First-principles data

NaAg4Ga2 (I4/mmm); r2SCAN meta-GGA; formation energy per atom: -0.04 eV per atom
Ca3Ni2Sn7 (Cmmm); r²SCAN+rVV10; mass density: 6.22 g/cm^3; E$_{hull}$ (compound itself excluded from the hull): 25 meV/atom; cohesive energy: 3.87 eV per atom; D(E$_{F}$): 0.47 per eV per atom
La$_{4}$HfN$_{5}$ (I4); r2SCAN meta-GGA; formation energy per atom: -1.60 eV per atom
NaCl-type tin antimonide; r²SCAN+rVV10; formation energy per atom: -0.01 eV per atom
PbPdF$_{6}$ (R$\bar{3}$); r2SCAN meta-GGA; volume: 15.4 A^3/atom
Zr$_{3}$Cd$_{2}$O (P4$_{1}$32); r²SCAN+rVV10; formation energy per atom: -1.07 eV per atom
Bi$_{2}$Fe$_{4}$O$_{9}$ (Pbam), temperature: 300, grain: 50, mass of: Bi, mass: 55.9; Boltzmann equation in r²SCAN+U, with Bi's mass set to 55.9 (remark: without scattering by spins); average lattice thermal conductivity at room temperature (BTE, r2SCAN+U) with the atomic mass of one element changed: 4.02 W/(m K); average κ$_{L}$ without isotope scattering at room temperature (r2SCAN+U BTE, one element's mass changed): 4.04 W/(m K); orientation-averaged lattice thermal conductivity κ$_{lat}$ with boundary scattering in 50 nm grains and a modified mass for one element (r²SCAN+U, BTE, T = 300 K): 2.39 W/(m K)
Y2Co2In (Cmmm); r2SCAN meta-GGA; mass density: 6.48 g/cm^3; E$_{hull}$ (compound itself excluded from the hull): 14 meV/atom; cohesive energy: 4.35 eV per atom; D(E$_{F}$): 0.50 per eV per atom
Cd$_{5}$Se$_{4}$S (Imm2); HSE06 hybrid DFT; computed direct gap E$_{g}$^dir: 1.58 eV; computed fundamental gap including spin–orbit effects: 1.48 eV
SrCrO4 (P21/c), (011) surface, no spin; r2SCAN meta-GGA; γ$_{surf}$: 0.36 J m-2
PrScSi (I4/mmm), (001) surface; r2SCAN meta-GGA; work function Φ: 2.39 eV
Li$_{4}$Ca$_{3}$Si$_{2}$N$_{6}$ (C2/m); r2SCAN meta-GGA; formation energy per atom: -1.16 eV per atom
cubic barium zirconate (Pm$\bar{3}$m); HSEsol; formation energy per atom: -3.52 eV per atom; vs experiment: formation enthalpy = -1780 kJ/mol (cubic perovskite, powder, 298.15 K, emf third-law analysis combined with binary oxide data)
PbZrO$_{4}$ (I4$_{1}$/a); HSE06 hybrid DFT; computed bandgap energy: 2.94 eV
double perovskite LiLa$_{2}$RuO$_{6}$; r2SCAN meta-GGA; formation energy per atom: -2.71 eV per atom
orthorhombic perovskite CaOsO$_{3}$; r2SCAN meta-GGA; computed bandgap energy: 0.00 eV
SiPN$_{3}$ (P2$_{1}$); HSE06 hybrid DFT; computed bandgap energy: 5.78 eV
orthorhombic copper zinc germanium sulfide; DD-r²SCANH with spin-orbit coupling; bandgap difference (lowest direct − fundamental, DD-r2SCANH): 0.00 eV
Er$_{5}$HgTl$_{3}$ (P6$_{3}$/mcm); r2SCAN meta-GGA; mass density: 11.43 g/cm^3; E$_{hull}$ (compound itself excluded from the hull): -6 meV/atom; D(E$_{F}$): 0.45 per eV per atom
Sr$_{4}$AuZn$_{3}$ (Pmm2); r2SCAN meta-GGA; formation energy per atom: -0.36 eV per atom
GaAsO$_{4}$ (gallium arsenate) (C222$_{1}$); HSE06 hybrid DFT; computed direct gap E$_{g}$^dir: 5.50 eV; computed fundamental gap including spin–orbit effects: 5.50 eV; mass density: 3.64 g/cm^3; E$_{hull}$ (compound itself excluded from the hull): -83 meV/atom; vs experiment: GaAsO4 (hexagonal, P3121): density = 4.2 g/cm³ (calculated from X-ray cell)
Ba$_{3}$ReN$_{4}$ (Pmn2$_{1}$); r2SCAN meta-GGA; formation energy per atom: -0.87 eV per atom
kesterite Ag$_{2}$ZnSnTe$_{4}$, start: HSE06, carriers: electrons; G0W0 from HSE06, with spin-orbit coupling where it matters, averaged at 300 K, over all directions; average electron effective mass (G0W0): 0.104 m0
ZrAuIn (F$\bar{4}$3m); r²SCAN+rVV10; modulus of elasticity in shear: 57 GPa; E-modulus: 149 GPa
Cu2ZnSnTe3Se (Cm); HSE06 hybrid DFT; formation energy per atom: -0.39 eV per atom
Pr$_{2}$Cu$_{7}$Al$_{3}$ (P2/m); phonons alone in r²SCAN, at 300 K; electron mean free path λ at room temperature (r2SCAN): 7.8 nm
MgAl$_{2}$Te$_{4}$ (I$\bar{4}$); r2SCAN meta-GGA; κ$_{lat}$ along the highest-conductivity axis (T = 300 K, r²SCAN): 6.53 W/(m K)
LiMgBN$_{2}$ (I$\bar{4}$m2); r2SCAN meta-GGA; volume: 12.6 A^3/atom
Y$_{3}$Mg$_{2}$Ru (Cmmm); r2SCAN meta-GGA; phonon-limited electrical resistivity at room temperature in the lowest-resistivity direction: 28.89 μΩ·cm
(21$\bar{3}$1) CaCu5-type SrPt$_{5}$ surface; r²SCAN+rVV10; γ$_{surf}$: 1.96 J m-2
(201) FeSi-type manganese monosilicide surface; r2SCAN meta-GGA; γ$_{surf}$: 1.85 J m-2
ScMoSi (Pnma); DFT (PBEsol); ω$_{ln}$: 25.2 meV; electron–phonon coupling constant times mean square phonon energy: 211 meV²